Simulation summary

BaGa4Se7 in Pc, Sb dopant on a Se site (Sb_Se) (site 7 of 7), 1 out of 14
functional: PBE+D4
remark: doubtful: it includes the strain energy of another functional's geometry
ΔE_sub: 1.98 eV

CsKNa2Se2 in P-4m2
functional: r2SCAN+D3(BJ)
frequency of the highest optical mode at Γ in the computed cell: 167.9 1/cm

Ni2GeSi in Pmc21
functional: PBEsol
V/N: 12.5 Å3/atom

Hf3ZrNb4N8 in P-6m2
functional: r2SCAN
lattice parameter a: 6.091 Å
cell length c: 5.556 Å

RbAu4In6 in P-6m2, Cu dopant on an Au site (Cu_Au) (9-fold site), 12.5% Cu-doped
functional: r2SCAN
lattice parameter a: 8.149 Å
cell length c: 4.459 Å
average nearest-neighbor distance at the 9-coordinate dopant site: 2.843 Å
volume change per atom: -1.450 %

InScGa2O6 in R3, Ge dopant on a Sc site (Ge_Sc), 1 out of 4
functional: r2SCAN
lattice parameter a: 5.190 Å
cell length c: 13.97 Å
average nearest-neighbor distance at the 6-coordinate dopant site: 1.992 Å
volume change per atom: -0.182 %

InAlS3 in R3c, Ge substituting for In, 1 in 6
functional: PBE
ΔE_sub: 1.24 eV

SnSiGeN4 in Pm
functional: PBEsol
remark: doubtful: two programs disagree under PBEsol
mh* (harmonic average over directions): 3.565 m0

B2 TiOs, neutral Ti monovacancy (V_Ti), cell size N_atoms = 32
functional: TPSS
density of states within about 0.4 eV of the Fermi energy: 0.378 states/eV per atom

NbWAl6 in P4/mmm
functional: PBEsol
V/N: 15.3 Å3/atom

MoAlSi in P3212, (0001) face, 4.4 Å thick film
functional: PBEsol
γ_surf: 2.11 J m-2

Li4OI2 in I4/mmm, sheet, 1 layer
functional: PBE+D3(BJ)
valence band maximum below the vacuum level: 5.99 eV

Hf3S4Se2 in C2/m
functional: PET-MAD-S 1.6+D3(BJ) (machine-learned potential)
V/N: 23.4 Å3/atom

Ge2SbBiS5 in P3m1, two-dimensional crystal, 2-layer
functional: rev-vdW-DF2
remark: doubtful
conduction band minimum below the vacuum level: 5.26 eV

FePtNi6 in Fm-3m, neutral Ni-on-Pt antisite, 32-atom cell
functional: r2SCAN
average outward displacement of the defect's nearest neighbors: -0.041 Å
largest host-atom relaxation distance: 0.041 Å

orthorhombic CrB, (001) face, 5.8 Å thick film
functional: PBEsol
remark: doubtful
vacuum work function: 4.71 eV
experimental value: CrB (Cmcm): work function 3.03 eV (298 K)

CoFe in R-3m, neutral Fe antisite on the Co site (Fe_Co), iron-rich, 32 atoms/cell
functional: r2SCAN
remark: doubtful: it includes the strain energy of another functional's geometry
formation energy E_f: 0.25 eV

4H-ZnS in P63mc
functional: PBEsol
lattice parameter a: 3.788 Å
cell length c: 12.40 Å
experimental value: a = 3.82, c = 12.48 Å (4H)

InGaP2 in Pmn21, (100) surface, 6.1 Å film
functional: PBEsol+D3(BJ)
remark: doubtful: it includes the strain energy of another functional's geometry
γ_surf: 0.95 J m-2

alpha-Mg3Bi2 in P-3m1, (11-20) surface, 4.7 Å film
functional: PET-OMat-S (machine-learned potential)
γ_surf: 0.31 J m-2

Sr3HfTi2O9 in P4/mmm
functional: PBE
lattice parameter a: 4.026 Å
cell length c: 11.98 Å

Rb2PdC2 in P-3m1
functional: r2SCAN
lattice parameter a: 5.392 Å
cell length c: 5.264 Å
density ρ: 3.776 g/cc
average nearest-neighbor distance: 2.167 Å
minimum interatomic distance: 1.265 Å
experimental value: a = 5.357, c = 5.289 Å (298 K, neutron powder diffraction)

Ta2W2CN3 in P3m1
functional: PBE
density of states within about 0.4 eV of the Fermi energy: 0.231 states/eV per atom

GaN, (10-10) film, about 8 Å thick
functional: TPSS
conduction band minimum below the vacuum level: 3.91 eV

MgCdZn2O4 in P3m1, (11-20) face, 8.3 Å thick film
functional: PBEsol
γ_surf: 0.94 J m-2

Sn4TeS3Se4 in P3m1
functional: PBE+D3(BJ)
computed lowest direct band-gap energy E_dir: 0.685 eV

Mo3Sb7 in Im-3m, Sn dopant on a Sb site (Sn_Sb) (7-fold site), 7.14% Sn-doped
functional: LDA
density of states within about 0.4 eV of the Fermi energy: 0.890 states/eV per atom

wurtzite ZnTe in P63mc
functional: PBEsol
lattice parameter a: 4.269 Å
cell length c: 7.029 Å
density ρ: 5.776 g/cc
average nearest-neighbor distance: 2.620 Å
minimum interatomic distance: 2.620 Å
experimental value: a = 4.31, c = 7.09 Å (hexagonal high-temperature form, high-temperature form, above 430 C); ZnTe (zincblende, F-43m): density 5.7 g/cm³

MnCoP in Pnma, (010) face, 6.8 Å thick film
functional: LDA
remark: doubtful: it includes the strain energy of another functional's geometry
γ_surf: 2.96 J m-2

MnP-type NiSi in Pnma, (100) face, 5.1 Å thick film
functional: LDA
remark: doubtful: it includes the strain energy of another functional's geometry
γ_surf: 2.53 J m-2

Ti2GaAl in Cmmm, neutral Al vacancy, 32-atom cell, from the pure elements
functional: PET-OMAD-S (machine-learned potential)
formation energy E_f: 2.55 eV

Bi2Nb2Te3Se5 in Pm
functional: PBE+D3(BJ)
formation energy from the elements: -0.37 eV per atom